First-principles data

With r2SCAN, we obtain for SrZn2N2 (P-3m1) a V/N of 13.4 A^3/atom.
Calculations on TiNbZn2 (P4/mmm) (under uniaxial strain of -2% in the [100] direction) with HSE12 yield a V/N of 15.5 A^3/atom.
When unstrained CdSe (P63mc) is measured, the volume is 28.05 Å³/atom (diffraction). With r2SCAN, we obtain for zinc-blende CdSe (F-43m) (+3% uniaxial strain along [111]) a V/N of 29.2 A^3/atom.
Calculations on ordered Sr0.5Ca0.5F2 (I4_1/amd) with PBEsol yield a V/N of 14.6 A^3/atom.